- monolayer arsenene on Cd(0001): r2SCAN+rVV10 change of vacuum level on adding the sheet 0.222 eV
- ordered Ge0.5Si0.5 (P-6m2): r2SCAN largest Pockels coefficient 0.02 pm/V, largest n3r 1.01 pm/V, largest n3r over the permittivity along the field 0.08 pm/V
- Ca3WO6 (P21/c), Cl on O's site, site 4e at 0.26 0.73 0.43, in the growth that favours it most: r2SCAN with HSE06 band edges (remark: further charges may be stable) formation energy with Fermi level in mid gap 0.26 eV
- Zr2FeIn (P4/mmm): r2SCAN + SOC magnetic anisotropy constant -0.22 MJ/m³, magnetic anisotropy energy -0.11 meV per magnetic atom
- TiSi2O6 (C2/c), Al at the Ti position, in the growth that favours it most: r2SCAN with HSE06 band edges formation energy with Fermi level in mid gap 0.90 eV
- Mn3Ir (P4/mmm): r2SCAN field gradient Vzz (Ir) -3.37 ×10²¹ V/m², field gradient's asymmetry (Ir) 0.00, quadrupole coupling size (Ir) 66.4 MHz, highest NQR line (Ir) 33.2 MHz
- Cs4NiAs2 (R-3m): r2SCAN+rVV10 shifted to the HSE06 gap direct absorption at 589 nm 6.9 per μm
- Fe14AlSi (P4/mmm): r2SCAN + SOC magnetic anisotropy constant 0.023 MJ/m³, magnetic anisotropy energy 0.0019 meV per magnetic atom
- ZrCr2CP (Cmcm): r2SCAN + SOC magnetic anisotropy constant 0.011 MJ/m³, magnetic anisotropy energy 0.0021 meV per magnetic atom
- ordered CdTe0.75Se0.25 (R3m): r2SCAN+rVV10 rms displacement at 298 K (Cd, c) 0.167 Å, rms displacement at 298 K (Cd, perpendicular to c) 0.162 Å, rms displacement at 298 K (Te, c) 0.146 Å, rms displacement at 298 K (Te, perpendicular to c) 0.146 Å, rms displacement at 298 K (Se, c) 0.145 Å, rms displacement at 298 K (Se, perpendicular to c) 0.129 Å
- Ta2MnCoIr2Zn2 (P-4m2): r2SCAN + SOC orbital moments (spins along c, Mn) 0.020 μB, orbital moments (spins along a, Ta) -0.024 μB, orbital moments (spins along a, Mn) 0.024 μB
- Sc2TaCo3 (Cmmm): r2SCAN + SOC magnetic anisotropy constant 0.18 MJ/m³, magnetic anisotropy energy 0.035 meV per magnetic atom
- La2Cu2O2TeSe (P4mm), conduction electrons: HSE06 + SOC Seebeck coefficient at 900 K (doping 1e+18 per cm³) -664 μV/K, Seebeck coefficient at 900 K (doping 1e+19 per cm³) -467 μV/K, Seebeck coefficient at 900 K (doping 1e+20 per cm³) -281 μV/K, Seebeck coefficient at 900 K (doping 1e+21 per cm³) -147 μV/K
- WSi2(110)/1L arsenene junction: r2SCAN+rVV10 change of vacuum level on adding the sheet 0.011 eV
- Nb2AuC (R3m): r2SCAN field gradient Vzz (Au) -35.0 ×10²¹ V/m², field gradient's asymmetry (Au) 0.00, quadrupole coupling size (Au) 463 MHz, highest NQR line (Au) 232 MHz, field gradient Vzz (C) 0.11 ×10²¹ V/m²
- InVF2 (R-3m): r2SCAN+U+rVV10 daylight through a 10 nm film 60 %
- Y12Co6Pd (Im-3): r2SCAN magnon bandwidth 297 meV
- KHTeOF4 (P21): r2SCAN rms displacement at 298 K (K, a) 0.163 Å, rms displacement at 298 K (K, b) 0.187 Å, rms displacement at 298 K (K, c) 0.158 Å, rms displacement at 298 K (H, a) 0.159 Å, rms displacement at 298 K (H, b) 0.229 Å, rms displacement at 298 K (H, c) 0.195 Å
- Fe3Ni4Pt (Pmma): r2SCAN field gradient Vzz (Pt) -3.82 ×10²¹ V/m², field gradient's asymmetry (Pt) 0.21
- LaIrZn11 (C2/m): r2SCAN quadrupole coupling size (Ir) 74.3 MHz, highest NQR line (Ir) 37.4 MHz
- BaAg2GeSeS3 (P1): r2SCAN+rVV10 rms displacement along one axis at 298 K (Ag) 0.169 Å, rms displacement along one axis at 298 K (Ba) 0.114 Å, rms displacement along one axis at 298 K (Ge) 0.099 Å, rms displacement along one axis at 298 K (Se) 0.112 Å, rms displacement along one axis at 298 K (S) 0.114 Å
- Sr5PdAu2 (I4/mcm): r2SCAN field gradient Vzz (Au) -13.0 ×10²¹ V/m², field gradient's asymmetry (Au) 0.34
- Fe7Ge4 (Cmcm): r2SCAN + SOC magnetic anisotropy constant 0.34 MJ/m³, magnetic anisotropy energy 0.043 meV per magnetic atom, magnetic anisotropy field 0.84 T, magnetic hardness parameter 0.64, bound on the energy product 211 kJ/m³
- cubic CdO2 (Pa-3): r2SCAN + SOC undoped Seebeck coefficient with scattering by density of states (900 K) 64 μV/K
- AgNpBr4 (P2/m): r2SCAN+rVV10 shifted to the HSE06 gap refractive index at long wavelengths 1.99, electronic permittivity 3.97, refractive index at 589 nm 2.06, birefringence at long wavelengths 0.130, birefringence at 589 nm 0.190, Abbe number 15
- Bi2Se3 on WSe2: HSE06 with a spin-orbit shift (remark: unreliable, as it has next to no gap) computed lower sheet's gap 1.720 eV, computed upper sheet's gap 0.792 eV
- CrMnP (P-62m): r2SCAN + SOC magnetic anisotropy constant 0.28 MJ/m³, magnetic anisotropy energy 0.036 meV per magnetic atom
- delafossite CuFeO2: r2SCAN0 spin moment of Fe 4.12 μB [lab value: ordered moment 4.4 μB (for Fe, by neutron diffraction)]
- Ti4Cu3Au (P4mm): r2SCAN field gradient Vzz (Au) -13.2 ×10²¹ V/m², field gradient's asymmetry (Au) 0.00, quadrupole coupling size (Au) 174 MHz, highest NQR line (Au) 87.1 MHz
- Cu2AuSbS4 (I-42m), conduction electrons: HSE06 + SOC highest power factor over relaxation time (300 K) 4.1 ×10¹⁰ W/(m K² s), highest power factor over relaxation time (600 K) 13 ×10¹⁰ W/(m K² s), highest power factor over relaxation time (900 K) 22 ×10¹⁰ W/(m K² s)
- MnPt9Sb2 (P4/mmm): r2SCAN + SOC magnetic anisotropy constant 0.22 MJ/m³, magnetic anisotropy energy 0.27 meV per magnetic atom
- Nb2RhAu2 (Immm): r2SCAN field gradient Vzz (Au) -7.68 ×10²¹ V/m², field gradient's asymmetry (Au) 0.51, quadrupole coupling size (Au) 102 MHz, highest NQR line (Au) 52.9 MHz